Computed values

Crystal  Space group  Method  Remark  Mean atomic volume [A^3/atom]  experiment
AuGaTe2  R3m  MACE-MPA-0 (machine-learned potential)  -  32  -
ordered Ge0.375Sn0.25Si0.375  Cm  GFN1-xTB (tight binding)  -  25  -
Pb3SiGe4  P-43m  PET-OMAD-S (machine-learned potential)  -  29  -
ZrCo6Si5Ge  P6mm  DFT (LDA)  -  12  -
ordered InTe0.5Se0.5  Cm  PET-MAD-S 1.6+D3(BJ) (machine-learned potential)  -  32  -
AgBiI4  Imma  DFT-r2SCAN  -  40  -
BiSbTe3  R3m  r2SCAN+rVV10  -  34  -
ordered AlP0.6As0.4  R3m  DFT-PBEsol  -  21  -
AgAl  P-6m2  EAM (force field)  doubtful: it relaxed to a cell whose proportions differ from the given one's by over 8%  17  AgAl (R-3m): volume 17.18 Å³/atom (diffraction)
MgCdSi2As4  I-4  WC  -  24  -
PtNiGe2  Pmn21  DFT-PBEsol  -  15  -
WC-type molybdenum mononitride  P-6m2  MACE-MPA-0 (machine-learned potential)  -  10  MoN (P63mc): volume 10.01 Å³/atom (diffraction)
chalcopyrite copper gallium disulfide  -  PET-OMAD-S (machine-learned potential)  -  18  volume 18.75 Å³/atom (diffraction)
AlBN2  Cm  DFT-PBEsol  -  9  -
Sc2AlInN4  Pmmm  MACE-MPA-0+D3(BJ) (machine-learned potential)  -  11  -
zinc-blende CdSe  F-43m  PBE+D4  -  29  CdSe (P63mc): volume 28.05 Å³/atom (diffraction)